First-principles data

r2SCAN+D3(BJ) run on monoclinic MoNbS₂Se₂ (Cm) finished: cell parameter a = 12.44 Å, b-axis length = 3.326 Å, unit-cell parameter c = 5.771 Å, density ρ = 5.786 g/cm³, average nearest-neighbor distance = 2.460 Å, lattice angle β of the conventional cell = 98.91 degrees
hybrid DFT (HSE06) run on Cu2ZnSiSe4 (Pmn21), Pb substituting for Zn, 1 in 4 finished: cell parameter a = 8.032 Å, b-axis length = 6.809 Å, unit-cell parameter c = 6.511 Å, average of the 4 shortest interatomic distances from the doping site = 2.902 Å, atomic volume change ΔΩ/Ω_0 = 3.383 %
DFT (r2SCAN) run on tetragonal CuInTe₂ (copper indium telluride) (I4̄2d), scandium replacing copper (Sc_{Cu}), 1 of 8 replaced (remark: doubtful: the k-mesh, or the interpolation on it, may be too coarse) finished: cell parameter a = 6.343 Å, unit-cell parameter c = 12.51 Å
DFT (PBEsol) run on cubic CdNi₄Yb (F4̄3m), iron replacing nickel (Fe_{Ni}), 1 of 16 replaced finished: cell parameter a = 6.905 Å, average of the 6 shortest interatomic distances from the doping site = 2.413 Å, atomic volume change ΔΩ/Ω_0 = 0.531 %
DFT (r2SCAN) run on CaRhAl5 (P4/mmm), Zr substituting for Ca, 1 in 4 finished: cell parameter a = 4.260 Å, unit-cell parameter c = 6.841 Å, average of the 12 shortest interatomic distances from the doping site = 2.953 Å, atomic volume change ΔΩ/Ω_0 = -2.058 %
DFT (r2SCAN) run on orthorhombic GaNb₆Ti (Amm2), manganese replacing titanium (Mn_{Ti}), 1 of 4 replaced finished: cell parameter a = 3.368 Å, b-axis length = 9.105 Å, unit-cell parameter c = 9.050 Å, average of the 14 shortest interatomic distances from the doping site = 2.971 Å, atomic volume change ΔΩ/Ω_0 = -1.115 %
DFT (r2SCAN) run on cubic AsBa₂O₆Sc (Fm3̄m), nitrogen replacing oxygen (N_{O}), 1 of 24 replaced finished: cell parameter a = 8.019 Å, average of the 2 shortest interatomic distances from the doping site = 2.023 Å, atomic volume change ΔΩ/Ω_0 = 0.534 %
DFT (r2SCAN) run on hexagonal Hf₂Sb₃Zr₃ (P6₃/mcm), tantalum replacing hafnium (Ta_{Hf}), 1 of 8 replaced finished: cell parameter a = 8.437 Å, unit-cell parameter c = 5.726 Å, average of the 8 shortest interatomic distances from the doping site = 2.929 Å, atomic volume change ΔΩ/Ω_0 = -0.614 %
DFT (r2SCAN) run on trigonal AlMn₂O₆ (P3̄1m) finished: cell parameter a = 4.727 Å, unit-cell parameter c = 4.166 Å, density ρ = 4.797 g/cm³, average nearest-neighbor distance = 1.870 Å, minimum interatomic distance = 1.863 Å
DFT (r2SCAN) run on orthorhombic Al₆CoCu (Pmmm) finished: cell parameter a = 2.757 Å, b-axis length = 5.448 Å, unit-cell parameter c = 7.542 Å
rVV10 run on triclinic As₂Te₃ (arsenic telluride) (P1̄) finished: cell parameter a = 4.162 Å, b-axis length = 4.163 Å, unit-cell parameter c = 10.13 Å
DFT (r2SCAN) run on SrSc2O4 (Cmcm) finished: cell parameter a = 3.188 Å, b-axis length = 10.48 Å, unit-cell parameter c = 10.63 Å, density ρ = 4.520 g/cm³, average nearest-neighbor distance = 2.152 Å, O–neighbour distance averaged over the 2 closest atoms = 2.133 Å [observed: SrSc2O4 (Pnma): density 4.59 g/cm³]
DFT (r2SCAN) run on orthorhombic Co₂Sc₅Te (Fmmm), bismuth replacing scandium (Bi_{Sc}) (4-fold site), 1 of 20 replaced finished: cell parameter a = 9.888 Å, b-axis length = 9.700 Å, unit-cell parameter c = 13.38 Å, average of the 4 shortest interatomic distances from the doping site = 2.780 Å, atomic volume change ΔΩ/Ω_0 = 0.931 %
DFT (r2SCAN) run on BaSrPt8B2 (P6/mmm) finished: cell parameter a = 5.605 Å, unit-cell parameter c = 7.498 Å
r2SCAN+D3(BJ) run on orthorhombic Cl₂OOs (Immm) finished: cell parameter a = 3.591 Å, b-axis length = 3.686 Å, unit-cell parameter c = 11.12 Å, density ρ = 6.250 g/cm³, average nearest-neighbor distance = 2.117 Å, average interlayer spacing = 5.563 Å [observed: a = 3.575 Å (on the paper's own axes)]
DFT (r2SCAN) run on Os2B3 (P63/mmc) finished: cell parameter a = 2.928 Å, unit-cell parameter c = 12.88 Å, density ρ = 14.34 g/cm³, average nearest-neighbor distance = 2.067 Å, minimum interatomic distance = 1.869 Å [observed: a = 2.909, c = 12.945 Å, density 14.48 g/cm³ (hexagonal, theoretical density)]